Computed values

| compound | symmetry | case | theory | remark | result | lab value |
|---|---|---|---|---|---|---|
| NiWO4 (nickel(II) tungstate) | P2/c | +1.5% biaxial strain in (010), no Poisson relaxation | B1WC | not the ground state | maximum local spin moment 1.699 μB | unstrained NiWO4 (P2/c): ordered moment 2.25 μB (single crystal, for Ni, single-crystal neutron diffraction) |
| CuHg2As2O8 | P-1 | - | DFT (LDA) | - | maximum local spin moment 0.000 μB | - |
| OsHCl6 | C2/m | at 2 GPa | r2SCAN+SOC | - | maximum local spin moment 1.779 μB; largest orbital moment magnitude on any atom 0.022 μB | - |
| AgNi2AlO4 | I-42m | -1.2% isotropic strain within the (110) plane | r2SCAN+rVV10 | - | maximum local spin moment 1.636 μB; energy relative to the unstrained structure -52.00 meV atom⁻¹; mean in-plane stress (negative in compression) 2.994 GPa | - |
| CoSn2I6 | C2/m | - | DFT-PBEsol | - | maximum local spin moment 2.224 μB | - |
| SnMn2S6 | P-3m1 | on the lattice of TiMn2S6 | DFT (r2SCAN) | - | maximum local spin moment 3.186 μB | - |
| NiSnF6 | R-3 | - | SCAN+rVV10 | - | maximum local spin moment 1.795 μB | - |
| NiSnO3 (nickel(II) stannate) | R-3 | - | hybrid DFT (HSE06) | - | maximum local spin moment 1.756 μB | - |
| Mg2Er | Fd-3m | - | DFT-PBEsol | - | maximum local spin moment 2.416 μB | Mg2Er (P63/mmc): ordered moment 7.6 μB (for Er, 3.7 K, neutron powder diffraction) |
| CaMnSn | P4/nmm | - | hybrid DFT (HSE06) | - | maximum local spin moment 4.536 μB | - |
| Hf2ZrVN4 | P4mm | - | r2SCAN+SOC | not the ground state; doubtful | maximum local spin moment 0.090 μB | - |
| Cd2MnI5Cl | Cm | -1.5% [100] uniaxial strain | r2SCAN+rVV10 | - | maximum local spin moment 4.515 μB; energy relative to the unstrained structure 0.935 meV atom⁻¹; uniaxial stress σ (positive in tension) -0.598 GPa | - |
| Sr2ScRuO6 | Fm-3m | - | DFT (r2SCAN) | not the ground state | maximum local spin moment 1.758 μB | Sr2ScRuO6 (P21/c): ordered moment 1.97 μB (for Ru, 3 K, neutron powder diffraction) |
| CsScMnCl6 | P312 | - | TASK | - | maximum local spin moment 4.640 μB | - |
| Mn3V2O8 | P-1 | - | PBEsol+SOC | - | maximum local spin moment 4.339 μB; largest orbital moment magnitude on any atom 0.003 μB | Mn3V2O8 (Cmce): ordered moment 4 μB (for Mn, 3.04 K, neutron powder diffraction) |
| BaV2F6 | P-31m | - | WC | not the ground state | maximum local spin moment 2.566 μB | - |